First-principles data

r2SCAN meta-GGA run on tetragonal PbSn4Te5 (No. 139) finished: volume per atom = 32.9 Å³/atom
DFT (PBE) run on tetragonal TiVO4 (No. 119), -3.6% [001] uniaxial strain finished: total magnetic moment per atom = 0.16 μB/atom
DFT (PBEsol) run on cubic CaSO4 (No. 216), uniaxial ε_[001] = +1%, ε_⊥ = 0 (remark: doubtful: differences from other cells or methods may come from unequal k-meshes, smearings or other settings; without LO-TO splitting) finished: ω_max(Γ) = 1075 cm⁻¹ [experiment: unstrained CaSO4 (Cmcm): highest zone-centre phonon 1160 cm⁻¹ (Raman)]
DFT (PBEsol) run on TaNbP2 (C2), C2 order finished: volume per atom = 15.5 Å³/atom
PET-MAD-S 1.6 (machine-learned potential) run on tetragonal PdCu2O4 (No. 88) finished: incompressibility = 140 GPa
r2SCAN+rVV10 run on rhombohedral TaRu11 (No. 155) finished: DOS near E_F (about ±0.4 eV) = 0.902 states/eV per atom
rev-vdW-DF2 run on trigonal MnH2O2 (No. 164), same cell size and shape as MgH2O2 finished: effective mass of electrons = 0.40 m_e
PBE+D3 run on orthorhombic CuAlTe2 (No. 38) finished: DOS near E_F (about ±0.2 eV) = 0.247 states/eV per atom, mean carrier speed at the Fermi energy = 8.805 10⁵ m/s
HSE06 hybrid DFT run on tetragonal MgTiO3 (No. 99) finished: theoretical band gap = 4.73 eV [experiment: MgTiO3 (geikielite, R-3): band gap 3.7 eV]
DFT (PBEsol) run on trigonal Sc2CS (No. 156) finished: effective mass of electrons = 1.13 m_e
LAK run on monoclinic In5GaAl2N8 (No. 8) finished: theoretical min. direct gap = 1.245 eV
PET-OMat-S (machine-learned potential) run on PtPd3Si4 (P4mm) finished: single-crystal elastic constant C44 = 66.30 GPa, ν_VRH = 0.357
PET-OMAD-S (machine-learned potential) run on SrHfB4C4 (P4/m) finished: G_VRH = 126.3 GPa, Young's modulus (Voigt–Reuss–Hill average) = 308.4 GPa, single-crystal elastic constant C11 = 514.8 GPa, single-crystal elastic constant C12 = 201.0 GPa, single-crystal elastic constant C13 = 53.54 GPa, single-crystal elastic constant C33 = 218.6 GPa
DFT-LDA run on MnCo6Pt (P4/mmm), +1.5% biaxial strain in the (100) plane, other dimensions held finished: largest on-site spin moment = 1.456 μ_B
HSEsol run on orthorhombic ZrGe2O6 (No. 21) finished: theoretical band gap = 5.65 eV
DFT (PBEsol) run on orthorhombic RbAuO2 (No. 63), +0.8% (001) biaxial strain finished: lattice constant a = 4.764 Å, unit-cell edge length b = 12.19 Å, c lattice constant = 6.017 Å, volumetric mass density = 5.976 g/cc, nearest-neighbor distance averaged over all atoms = 2.207 Å, minimum first-shell coordination distance d_min of Rb = 2.806 Å [experiment: RbAuO2 (Cmcm): a = 4.56, b = 12.3, c = 5.96 Å (diffraction, on the paper's own axes); unstrained RbAuO2 (KCuO2 type, Cmcm): density 6.2 g/cm³ (X-ray diffraction)]
DFT (PBE) run on cubic SiGa (No. 221) (remark: doubtful: it includes the strain energy of another functional's geometry) finished: energy relative to the I-4m2 phase = 120.2 meV atom⁻¹
r2SCAN meta-GGA run on cubic LaB6 (No. 221) finished: DOS near E_F (about ±0.2 eV) = 0.126 states/eV per atom
DFT (PBEsol) run on monoclinic Li2Pt7Pd7 (No. 5) finished: minimum first-shell coordination distance d_min of Pd = 2.689 Å, distance from palladium to the furthest atom in its first coordination sphere = 2.749 Å
DFT (PBE) run on rhombohedral Y2O3 (No. 167) finished: theoretical min. direct gap = 4.711 eV [experiment: Y2O3 (Ia-3): optical gap 5.61 eV (polycrystal, Tauc analysis of the UV absorption edge)]
GW (G0W0 from LDA) run on hexagonal BN finished: theoretical band gap = 4.96 eV [experiment: band gap 6.4 eV (hexagonal, approximate)]
revTPSS run on rhombohedral ordered Ga0.75Al0.25P (No. 160), +1.2% (0001) biaxial strain (remark: doubtful) finished: effective mass of electrons = 0.40 m_e
DFT (PBEsol) run on rhombohedral ZnSiN2 (No. 160), same cell size and shape as ZnGeN2 (remark: without LO-TO splitting) finished: ω_max(Γ) = 926 cm⁻¹
HSEsol run on Ga2AlSb3 (P3m1), -1% biaxial strain in the (10-10) plane finished: theoretical min. direct gap = 0.736 eV
PW91 run on orthorhombic In2GaN3 (No. 44) (remark: doubtful: the gap is so narrow that the bands may be crossed or inverted) finished: theoretical band gap = 0.14 eV
r2SCAN meta-GGA run on tetragonal RbZn4As3 (No. 123), -0.75% (001) biaxial strain (remark: without LO-TO splitting) finished: ω_max(Γ) = 236 cm⁻¹
DFT (PBE) run on MnAl2O4 spinel finished: total magnetic moment per atom = 0.00 μB/atom
DFT (PBE) run on TiS (P63/mmc), +3% uniaxial strain along [11-20], other dimensions held finished: DOS near E_F (about ±0.2 eV) = 0.647 states/eV per atom, ΔE vs. the undeformed cell = 7.623 meV atom⁻¹, σ (uniaxial, tension positive) = 5.473 GPa
EAM (force field) run on monoclinic W7Co (No. 12) (remark: not the ground state) finished: volume per atom = 15.6 Å³/atom
DFT (PBE) run on orthorhombic RbP3C5 (No. 38) finished: DOS near E_F (about ±0.2 eV) = 0.098 states/eV per atom
DFT (PBEsol) run on Li2AgAl (F-43m) finished: volume per atom = 15.2 Å³/atom [experiment: volume 16.00 Å³/atom (diffraction)]
PET-OMAD-S+D3(BJ) (machine-learned potential) run on rhombohedral Sb2Se2Te (No. 166), +2% (0001) biaxial strain (remark: without LO-TO splitting) finished: ω_max(Γ) = 179 cm⁻¹